Computed values

TiSiN2O (Cc), (010) surface, 8.7 Å film by PBEsol => mean NN distance 1.694 Å, film thickness measured between the outermost atomic centers 8.340 Å, shortest nearest-neighbor distance 1.614 Å
Mo4S3Se2Te3 (Cm), neutral Mo vacancy (next to 1 S, 2 Se and 3 Te), 24-atom cell, from the pure elements by rev-vdW-DF2 => ΔE_f 3.54 eV
ordered In0.4Ga0.6P (No. 160), (11-20) facet, 5.9 Å thick by PBEsol => conduction band minimum below the vacuum level 4.89 eV
Si2CGe (Pmn21) by PBEsol => density of states N(E) averaged over approximately E_F ± 0.4 eV 0.063 states/eV per atom
fluorite-type CoSi2 (Fm-3m), (110) surface, 5.6 Å film by PBEsol => specific surface energy 1.96 J m⁻²
AlSb (F-43m), (110) surface, 17.6 Å film by LDA => ionization energy 5.00 eV; vs measured: ionisation energy = 5.22 eV ((110) face)
AlYLuMg (No. 216) by PET-OMat-S (machine-learned potential) => shear modulus (VRH average) 34.01 GPa, isotropic Young's modulus in the Voigt–Reuss–Hill (VRH) scheme 84.33 GPa, C11 73.12 GPa, C12 44.49 GPa, C44 59.91 GPa, isotropic Poisson ratio (VRH) 0.240
GaNaK2P2 (No. 15), Ga_P⁰ defect, 24-atom host supercell by HSE06@PBE => calculated largest energy gap near the Fermi level 0.723 eV, calculated energy of the lowest unoccupied state relative to the highest occupied state 0.621 eV
NbZrSr2O6 (No. 83) by PBEsol => density of states N(E) averaged over approximately E_F ± 0.4 eV 0.226 states/eV per atom
GeBi2Te4, S substituting for Te (next to 3 Bi) in a sheet, 1 in 16 by PBE (remark: doubtful) => ionization energy 4.75 eV
moncheite (PtTe2), Pt_Te⁰ defect, supercell of 27 atoms, under platinum-rich conditions by PBE (remark: doubtful) => ΔE_f 0.19 eV
rutile TiO2, (110) facet, 6.5 Å thick by PBEsol+U => ionization energy 7.39 eV; vs measured: ionisation energy = 8 eV ((110) face)
GaAlCdS4 (No. 82) by PET-OMAD-S (machine-learned potential) => compression modulus 41 GPa
ordered Si0.5Ge0.5 (No. 1), Sb_Ge defect (site 6 of 6), 1 out of 24 by PBEsol (remark: doubtful: it includes the strain energy of another functional's geometry) => substitutional energy 0.89 eV
CsRbO2 (Imm2) by HSE06@PBE => calculated minimum direct band gap 3.535 eV
InPS4 (I-4), neutral S interstitial, 30-atom cell by PW91 => calculated largest energy gap near the Fermi level 1.930 eV, calculated energy of the lowest unoccupied state relative to the highest occupied state 1.930 eV; vs measured: undoped InPS4 (I-4): band gap = 3.44 eV
Zn2Hg5CdS4Se4 (No. 38) by PET-OMAD-S (machine-learned potential) => compression modulus 57 GPa
SnO2 (No. 152), (0001) facet, 8.5 Å thick by r²SCAN => conduction band minimum below the vacuum level 5.34 eV; vs measured: SnO2 (P42/mnm): electron affinity = 4.8 eV
Na2NBr (No. 187), V_Na⁰ defect (next to 3 Br, 3 N and 3 Na), 32-atom simulation cell, with respect to the elemental phases by PET-OMat-S (machine-learned potential) => ΔE_f 0.20 eV
Sn5Si3 (P-43m) by PBE => cell volume per atom 29.9 Å³ per atom
BiSbTe3, Si_Bi defect in a sheet, doped with 25% silicon by HSE06 (remark: doubtful) => net magnetic moment of the simulation cell (spin only) 0.500 Bohr magnetons, maximum local spin moment 0.072 Bohr magnetons
Al3P2As (No. 44), (010) facet, 11.7 Å thick by HSE06@PBE => ionization energy 5.95 eV
rhombohedral LaGaO3 (R-3c), Zn substituting for Ga, 1 in 6 by PBE => net magnetic moment of the simulation cell (spin only) 1 Bohr magnetons, maximum local spin moment 0.116 Bohr magnetons
ordered W0.5Mo0.5O3 (No. 99), F_O defect (next to 1 Mo), 1 out of 24 by PBEsol => substitutional energy -1.27 eV